| compound | symmetry | case | functional | remark | result | measured |
|---|---|---|---|---|---|---|
| Cl2H8HgN4 | C2/m, monoclinic | - | RPA@r2SCAN | - | formation energy from the elements -0.2 eV per atom | - |
| NbS4Ta | Cm, monoclinic | - | MS-PBEl | - | DOS within ~0.4 eV of E_F 0.613 states/eV per atom | - |
| Au2In2SbSn | R3m, rhombohedral | - | HSE06 hybrid DFT | - | DOS within ~0.2 eV of E_F 0.315 states/eV per atom; G_VRH 13.81 GPa; E_VRH 38.89 GPa; elastic constant C11 96.28 GPa; elastic constant C12 61.34 GPa; elastic constant C13 55.38 GPa | - |
| Li2PtSr | Cmcm, orthorhombic | - | PET-OMat-S (machine-learned potential) | - | frequency of the lowest Γ-point optical mode (negative values denote imaginary frequencies) 41.46 cm⁻¹ | - |
| Se7TaY3 | Cmcm, orthorhombic | - | MACE-MPA-0 (machine-learned potential) | - | formation energy from the elements -1.4 eV per atom | - |
| Na2Se4SnSr | I-42m, tetragonal | - | WC | - | conduction-band effective mass 0.24 m_e | - |
| HgTe5Zn4 | R3m, rhombohedral | +2% axial strain in the [0001] direction | DFT (PBEsol) | - | direction-averaged hole mass m_h (harmonic mean) 0.132 m_e; energy difference ΔE with respect to the unstrained lattice 2.580 meV atom⁻¹; σ (uniaxial, tension positive) 1.466 GPa | - |
| wurtzite cadmium telluride | - | +1.6% biaxial strain parallel to (10-10) | DFT-LDA | - | average volume per atom 34 Å3/atom | unstrained CdTe (F-43m): volume 34.01 Å³/atom (diffraction) |
| Co5NiTi6 | Immm, orthorhombic | - | r2SCAN meta-GGA | - | average volume per atom 13 Å3/atom | - |
| Co2Ni3Pt | P3m1, trigonal | -3.6% biaxial (0001) strain at constant perpendicular cell length | DFT (PBEsol) | - | ⟨d_NN⟩ 2.415 Å; shortest bond length from Pt to its first coordination sphere 2.462 Å; longest Pt bond length in the first coordination shell 2.617 Å | - |
| SSeSn4Te2 | C2/m, monoclinic | in the unit cell of Pb4SSeTe2 | DFT (PBEsol) | - | calculated E_g 0.0 eV | - |
| AuBi4Pd5 | Immm, orthorhombic | under an applied pressure of 8 GPa | DFT (PBEsol) | - | DOS within ~0.2 eV of E_F 0.421 states/eV per atom | - |
| BiTaO4 | C2/m | - | rev-vdW-DF2 | - | formation energy from the elements -2.1 eV per atom | - |
| PtVGeSi | P4mm | - | PET-OMat-S (machine-learned potential) | - | average volume per atom 15 Å3/atom | - |
| CsHgAlCl6 | P312 | - | DFT (PBEsol) | - | average volume per atom 31 Å3/atom | - |
| brookite titanium dioxide | Pbca, orthorhombic | [001]–[100] shear strain: +3.6% | HSE06 hybrid DFT | - | calculated minimum direct band gap 3.798 eV | unstrained TiO2 (brookite, Pbca): band gap 3.2 eV (direct) |
| SiSn | P4_122, tetragonal | - | HSE12s | - | calculated minimum direct band gap 0.430 eV | - |
| Al5N2As2Sb | Cm | - | PET-MAD-S 1.6 (machine-learned potential) | - | frequency of the lowest Γ-point optical mode (negative values denote imaginary frequencies) 68.08 cm⁻¹ | - |
| NbO10Ta3 | Cm, monoclinic | under an applied pressure of 4 GPa | G0W0+BSE | - | refractive index at λ = 589 nm from the Bethe–Salpeter equation 2.408 | - |
| Mo2Se2Te4W | P-6m2, hexagonal | - | HSE06 hybrid DFT | - | calculated minimum direct band gap 0.913 eV | - |
| Hf2VTiO8 | C222 | - | DFT-LDA | doubtful: it includes the strain energy of another functional's geometry | formation energy from the elements -3.6 eV per atom | - |
| Te4Zr5 | I4/m, tetragonal | -1.6% biaxial strain parallel to (001) | r2SCAN meta-GGA | - | lattice constant a 10.69 Å; unit cell dimension c 3.929 Å; mass density 7.154 g/cm^3; ⟨d_NN⟩ 2.935 Å; shortest bond length from Te to its first coordination sphere 2.919 Å; longest Te bond length in the first coordination shell 3.061 Å | unstrained Te4Zr5 (I4/m): a = 10.766, c = 3.842 Å (293 K, diffraction) |
| Fe2Ir4Ni3 | C2/m, monoclinic | - | PET-OMat-S (machine-learned potential) | not the ground state | G_VRH 116.8 GPa; E_VRH 290.2 GPa; ν_H 0.242; speed of sound (longitudinal, polycrystalline) 4.729 km/s; polycrystalline transverse sound velocity 2.759 km/s; elastic Debye temperature θ_D 390.5 K | - |
| Br6Cs2KY | Fm-3m, cubic | +3.6% biaxial strain parallel to (001) | DFT-LDA | - | calculated minimum direct band gap 3.769 eV | - |